Calculated properties

Task: estimate the DFT-PBEsol result for YNi2B2C (space group No. 139).
Answer: density of states within about 0.2 eV of the Fermi level 0.486 states/eV per atom, Drude plasma energy (mean over directions) 4.625 eV, Drude plasma energy (in the basal plane) 4.806 eV, Drude plasma energy (along c) 4.240 eV, resistivity times mean free path, ρλ (mean over directions) 9.836 10⁻¹⁶ Ω m² and resistivity times mean free path, ρλ (in the basal plane) 9.078 10⁻¹⁶ Ω m²
Experiment gives it a plasma energy of 4.25 eV (reflectance and EELS) and a plasma energy of 4.25 eV (by reflectance and electron energy loss).

Task: estimate the SevenNet-0 (machine-learned potential) result for In2SnTe (space group No. 122).
Answer: volume 38 Å³/atom